We ran DFT-PBE on α-tin (ε_biax = -1% in the (001) plane) and found that its calculated Eg is 0.00 eV. Measurements on unstrained Sn (Fd-3m) find a band gap of 0 eV (at an unstated temperature).
We ran PET-MAD-S 1.6 (machine-learned potential) on monoclinic B2InN6Sc3 (space group C2) and found that its ΔEf is -0.90 eV atom⁻¹.
When tetragonal SeSn2Te (space group P4/mmm) (ε_biax = +2.25% in the (100) plane) is calculated with DFT (r2SCAN), the cell volume per atom is 30.8 Å3/atom.
When rhombohedral GaIn2O6Sc (space group R3) is calculated with RPBE, the electron effective mass is 0.29 m_e.